First-principles data

[MACE-MPA-0+D3(BJ) (machine-learned potential)] Li3NO4 (space group Pnma, No. 62) (remark: without LO-TO splitting): top zone-centre optical mode = 910 1/cm
[SevenNet-l3i5 (machine-learned potential)] Hf3Mo2CrN6 (space group P3m1, No. 156) (remark: not the ground state; without LO-TO splitting): top zone-centre optical mode = 574 1/cm
[PET-OMat-S (machine-learned potential)] MnCrF4 (space group Cmmm, No. 65) (remark: without LO-TO splitting): top zone-centre optical mode = 477 1/cm
[PBEsol] TiO2 (titania) (space group P3221, No. 154), (0001)-plane biaxial strain: +0.8% (remark: without LO-TO splitting): top zone-centre optical mode = 970 1/cm [expt.: unstrained TiO2 (rutile, P42/mnm): highest zone-centre phonon 826 cm⁻¹ (Raman-active B2g mode)]
[PET-OMat-S (machine-learned potential)] IrNi3Ge2Si2 (space group Pm) (remark: without LO-TO splitting): top zone-centre optical mode = 361 1/cm
[r2SCAN] Ag2GeO3 (silver metagermanate) (space group Pmmn, No. 59) (remark: without LO-TO splitting): top zone-centre optical mode = 849 1/cm
[PBEsol] NbP (niobium phosphide) (space group P-6m2, No. 187) (remark: without LO-TO splitting): top zone-centre optical mode = 368 1/cm [expt.: NbP (non-centrosymmetric body-centred tetragonal (NbAs type), I41md): highest zone-centre phonon 389.2 cm⁻¹ (single crystal, 300 K, polarized micro-Raman)]
[SevenNet-l3i5+D3(BJ) (machine-learned potential)] MgI2 (magnesium iodide) (space group R-3m, No. 166), (0001)-plane biaxial strain: -0.8% (remark: without LO-TO splitting): top zone-centre optical mode = 235 1/cm
[Tersoff (force field)] GeSi3 (space group C2) (remark: without LO-TO splitting): top zone-centre optical mode = 563 1/cm [expt.: Si0.75Ge0.25 (diamond-type random alloy, Fd-3m): highest zone-centre phonon 502 cm⁻¹ (film, 300 K, Raman scattering)]
[PBE] Al5PAs4 (space group I-4), -3% biaxial strain in the (001) plane (remark: without LO-TO splitting): top zone-centre optical mode = 418 1/cm
[PET-OMat-S (machine-learned potential)] RhAl2 (space group Fm-3m, No. 225) (remark: without LO-TO splitting): top zone-centre optical mode = 294 1/cm
[PBE] CsCl-type ruthenium aluminide (remark: without LO-TO splitting): top zone-centre optical mode = 314 1/cm
[PBE] HfNb3C2N2 (space group P-6m2) (remark: without LO-TO splitting): top zone-centre optical mode = 697 1/cm
[MACE-MPA-0 (machine-learned potential)] TaSbBr, two-dimensional crystal (remark: without LO-TO splitting): top zone-centre optical mode = 146 1/cm
[MACE-MPA-0 (machine-learned potential)] BaSr2Hf3O9 (space group P4/mmm, No. 123) (remark: without LO-TO splitting): top zone-centre optical mode = 802 1/cm
[PBE] SiSn (space group P63mc), +2% uniaxial strain along [1-100], other dimensions held (remark: without LO-TO splitting): top zone-centre optical mode = 329 1/cm
[SevenNet-l3i5 (machine-learned potential)] Pb3Zr2SnO9 (space group Amm2) (remark: without LO-TO splitting): top zone-centre optical mode = 711 1/cm
[r²SCAN+D3(BJ)] CuAlTi2O6 (space group R3, No. 146), (0001)-plane biaxial strain: +2.4% (remark: without LO-TO splitting): top zone-centre optical mode = 703 1/cm
[PBEsol] antiperovskite La3AlN (space group Pm-3m) (remark: without LO-TO splitting): top zone-centre optical mode = 324 1/cm
[PBEsol] NaLiTiMoO6 (space group R3, No. 146) (remark: without LO-TO splitting): top zone-centre optical mode = 892 1/cm
[PET-OMat-S (machine-learned potential)] GaAlAs2 (space group P3m1, No. 156), ε_biax = -2.4% in the (0001) plane, all other strains zero (remark: without LO-TO splitting): top zone-centre optical mode = 367 1/cm
[r2SCAN] Mg2ZnO3 (space group P-3m1, No. 164), -3.6% [0001] uniaxial strain, lateral dimensions fixed (remark: without LO-TO splitting): top zone-centre optical mode = 657 1/cm
[PET-OMat-S (machine-learned potential)] ThGa2 (space group P6/mmm, No. 191) (remark: without LO-TO splitting): top zone-centre optical mode = 256 1/cm
[PBEsol] In2TeSe, two-dimensional crystal (remark: without LO-TO splitting): top zone-centre optical mode = 212 1/cm